DFT results

compound & space group & case & theory & remark & mean atomic volume [Å³/atom] & measured \\
\hline
Al1 Cl6 Cs2 Tl1 & P4/mmm, #123 & - & PBEsol & - & 30.9 & - \\
Cl4 Pb1 Rb2 & C2/m, #12 & - & PBEsol & - & 31.7 & - \\
Be2 Cu1 Sc1 Te4 & Fmm2, #42 & - & PBEsol & - & 25.6 & - \\
Co2 Si3 Ti3 & Cmcm, #63 & - & PBEsol & - & 13.3 & - \\
K1 Li4 Rb3 Te4 & I4mm, #107 & - & WC & - & 31.2 & - \\
Pd3 V1 & P63/mmc, #194 & (0001) in-plane biaxial strain of +1.5% & MEAM (force field) & - & 14.7 & unstrained Pd3 V1 (I4/mmm): volume = 14.34 Å³/atom (diffraction) \\
Co1 Pd1 Zn6 & P4/mmm, #123 & 15 GPa & r²SCAN & - & 12.1 & - \\
N4 Sc2 Ti3 & P-3m1, #164 & (0001) in-plane biaxial strain of +2% & r²SCAN & - & 11.6 & - \\
Y3Sc2SiTe5 & C2/m & +0.8% biaxial strain in the (010) plane & HSE06 & - & 29.8 & - \\
Ge2 Pd2 U1 & I4/mmm, #139 & - & HSE06 & - & 18.6 & - \\
Al3 As6 Ga2 In1 & P3m1, #156 & - & PET-OMat-S (machine-learned potential) & - & 24.6 & - \\
S6 Sn1 Ta2 & P1, #1 & ordered Cm structure & r2SCAN+D3(BJ) & doubtful & 21.9 & - \\
HfGeSi2O8 & P3 & - & r²SCAN & - & 18.6 & - \\
Bi1 Sc2 Se3 Y2 & Cmmm, #65 & - & HSE06 & - & 23.7 & - \\
Bi1 Li1 Mg1 Pt1 & F-43m, #216 & - & rMS-RPBEl & - & 18.5 & - \\
Hg2 Mg1 S1 Se2 & P-3m1, #164 & - & r²SCAN & - & 21.9 & - \\
Al1 Cu2 Y1 & Fm-3m, #225 & - & OFR2 & - & 16.3 & - \\
W3Mo4 & Fmm2 & +0.8% uniaxial strain along [001] & MACE-MPA-0 (machine-learned potential) & - & 15.9 & - \\
Ag1 Al5 Cu1 Rh1 & P3m1, #156 & - & PBEsol & - & 15.4 & - \\
Ba2 Nb1 O6 Y1 & Fm-3m, #225 & (001) in-plane biaxial strain of +1.6% & PBEsol & - & 15.2 & unstrained Ba2 Nb1 O6 Y1 (Fm-3m): volume = 14.99 Å³/atom (diffraction) \\
TiMoSi6C8 & R3m & - & PBEsol & - & 10.9 & - \\
CH3F & P21/c, #14 & - & rVV10 & - & 8.8 & - \\
Ir2 Mn1 Ta1 & Pmmm, #47 & (001) in-plane biaxial strain of +1.5% & PBEsol & not the ground state & 14.4 & - \\
Cs1 Cu1 F6 & R-3, #148 & (10-10) in-plane biaxial strain of +1% & PET-OMAD-S (machine-learned potential) & - & 16.8 & - \\